DFT results

* MoFe4Au (F-43m): EAM (force field) longitudinal wave speed cL in a polycrystal 5.350 km s⁻¹, shear sound speed (polycrystalline) 2.760 km s⁻¹, ΘD (elastic) 389.4 K
* ordered AlAs0.25Sb0.75 (#7): PET-OMat-S+D3(BJ) (machine-learned potential) longitudinal wave speed cL in a polycrystal 4.883 km s⁻¹, shear sound speed (polycrystalline) 2.719 km s⁻¹, ΘD (elastic) 299.0 K
* BiMnKCl6 (#149): GGA-PBEsol longitudinal wave speed cL in a polycrystal 2.748 km s⁻¹, shear sound speed (polycrystalline) 1.397 km s⁻¹, ΘD (elastic) 150.3 K
* MoCd6 (Fm-3m): PET-OMat-S (machine-learned potential) longitudinal wave speed cL in a polycrystal 3.889 km s⁻¹, shear sound speed (polycrystalline) 2.187 km s⁻¹, ΘD (elastic) 258.1 K
* Ni7Pd5 (#65), on the lattice of Co5Ni7: r²SCAN longitudinal wave speed cL in a polycrystal 7.018 km s⁻¹, shear sound speed (polycrystalline) 3.222 km s⁻¹, ΘD (elastic) 492.3 K
* NiPd2 (#164): GGA-PBEsol longitudinal wave speed cL in a polycrystal 5.232 km s⁻¹, shear sound speed (polycrystalline) 2.624 km s⁻¹, ΘD (elastic) 369.3 K
* Au3Ge (#139): GGA-PBEsol longitudinal wave speed cL in a polycrystal 3.203 km s⁻¹, shear sound speed (polycrystalline) 1.032 km s⁻¹, ΘD (elastic) 135.5 K
* PdTe2 (Pa-3): r²SCAN longitudinal wave speed cL in a polycrystal 3.640 km s⁻¹, shear sound speed (polycrystalline) 1.679 km s⁻¹, ΘD (elastic) 193.4 K [measured: PdTe2 (trigonal CdI2 type, P-3m1): Debye temperature 202 K (single crystal, calorimetric, thermal relaxation calorimetry)]
* B4N3P (#38): GFN1-xTB (tight binding) longitudinal wave speed cL in a polycrystal 13.57 km s⁻¹, shear sound speed (polycrystalline) 8.461 km s⁻¹, ΘD (elastic) 1421 K
* Rh2MnMg (#225), on the lattice of MgTaRh2: PET-OMat-S (machine-learned potential) longitudinal wave speed cL in a polycrystal 4.277 km s⁻¹, shear sound speed (polycrystalline) 2.341 km s⁻¹, ΘD (elastic) 311.2 K
* TaGe (#225): PET-OMAD-S (machine-learned potential) longitudinal wave speed cL in a polycrystal 4.192 km s⁻¹, shear sound speed (polycrystalline) 2.025 km s⁻¹, ΘD (elastic) 260.8 K
* Heusler SnFe2Ti: PET-OMat-S (machine-learned potential) longitudinal wave speed cL in a polycrystal 6.098 km s⁻¹, shear sound speed (polycrystalline) 3.507 km s⁻¹, ΘD (elastic) 483.5 K
* UCd (P4/mmm): GGA-PBEsol longitudinal wave speed cL in a polycrystal 3.578 km s⁻¹, shear sound speed (polycrystalline) 2.245 km s⁻¹, ΘD (elastic) 270.0 K
* SrIn (Pm-3m): HSE longitudinal wave speed cL in a polycrystal 3.272 km s⁻¹, shear sound speed (polycrystalline) 1.906 km s⁻¹, ΘD (elastic) 195.2 K
* LiNi3C (Pm-3m): SevenNet-l3i5 (machine-learned potential) longitudinal wave speed cL in a polycrystal 6.205 km s⁻¹, shear sound speed (polycrystalline) 2.891 km s⁻¹, ΘD (elastic) 441.5 K
* Be3HgS4 (P-43m): PET-OMat-S (machine-learned potential) longitudinal wave speed cL in a polycrystal 5.507 km s⁻¹, shear sound speed (polycrystalline) 2.967 km s⁻¹, ΘD (elastic) 381.8 K
* Ga4P3N (#221): GFN1-xTB (tight binding) longitudinal wave speed cL in a polycrystal 5.447 km s⁻¹, shear sound speed (polycrystalline) 2.956 km s⁻¹, ΘD (elastic) 382.3 K
* Sc4CSeS2 (#67): GGA-PBEsol longitudinal wave speed cL in a polycrystal 7.004 km s⁻¹, shear sound speed (polycrystalline) 4.188 km s⁻¹, ΘD (elastic) 539.4 K
* Hg3BeS4 (#215): PET-MAD-S 1.6 (machine-learned potential) longitudinal wave speed cL in a polycrystal 3.737 km s⁻¹, shear sound speed (polycrystalline) 1.848 km s⁻¹, ΘD (elastic) 218.6 K
* Fe3NbTe4 (#215): PET-OMat-S (machine-learned potential) longitudinal wave speed cL in a polycrystal 2.417 km s⁻¹, shear sound speed (polycrystalline) 1.209 km s⁻¹, ΘD (elastic) 135.7 K
* ScSeO (#2): GGA-PBEsol (remark: doubtful) longitudinal wave speed cL in a polycrystal 4.208 km s⁻¹
* PuGe3 (#221): MACE-MPA-0 (machine-learned potential) (remark: not the ground state) longitudinal wave speed cL in a polycrystal 3.728 km s⁻¹, shear sound speed (polycrystalline) 2.015 km s⁻¹, ΘD (elastic) 248.6 K
* ScAgZnAl (F-43m): MACE-MPA-0 (machine-learned potential) longitudinal wave speed cL in a polycrystal 4.537 km s⁻¹, shear sound speed (polycrystalline) 2.178 km s⁻¹, ΘD (elastic) 282.5 K
* CdPo (#216): r²SCAN longitudinal wave speed cL in a polycrystal 2.695 km s⁻¹, shear sound speed (polycrystalline) 1.283 km s⁻¹, ΘD (elastic) 127.2 K
* Zn7W (#225): PET-OMAD-S (machine-learned potential) longitudinal wave speed cL in a polycrystal 4.310 km s⁻¹, shear sound speed (polycrystalline) 2.184 km s⁻¹, ΘD (elastic) 302.0 K
* W2AuSe4 (Fd-3m): PET-OMat-S (machine-learned potential) longitudinal wave speed cL in a polycrystal 3.303 km s⁻¹, shear sound speed (polycrystalline) 1.110 km s⁻¹, ΘD (elastic) 133.6 K
* AlV2 (#69): GGA-PBEsol longitudinal wave speed cL in a polycrystal 7.048 km s⁻¹, shear sound speed (polycrystalline) 3.699 km s⁻¹, ΘD (elastic) 515.7 K
* rock salt GaP (#225): GFN1-xTB (tight binding) longitudinal wave speed cL in a polycrystal 5.338 km s⁻¹, shear sound speed (polycrystalline) 2.811 km s⁻¹, ΘD (elastic) 352.8 K [measured: GaP (F-43m): longitudinal speed of sound 6.32 km/s (298 K), transverse speed of sound 3.75 km/s, Debye temperature 435 K]
* Ga3Fe7 (#12): GGA-PBEsol longitudinal wave speed cL in a polycrystal 5.632 km s⁻¹, shear sound speed (polycrystalline) 2.765 km s⁻¹, ΘD (elastic) 406.6 K
* Co5Zr (#216): SevenNet-l3i5 (machine-learned potential) longitudinal wave speed cL in a polycrystal 5.649 km s⁻¹, shear sound speed (polycrystalline) 2.649 km s⁻¹, ΘD (elastic) 379.8 K
* Cu7Nb (#225): HISS (remark: doubtful) longitudinal wave speed cL in a polycrystal 4.596 km s⁻¹, shear sound speed (polycrystalline) 2.253 km s⁻¹, ΘD (elastic) 319.1 K
* Fe7Ni2 (P-3m1): r²SCAN longitudinal wave speed cL in a polycrystal 6.078 km s⁻¹, shear sound speed (polycrystalline) 3.298 km s⁻¹, ΘD (elastic) 483.9 K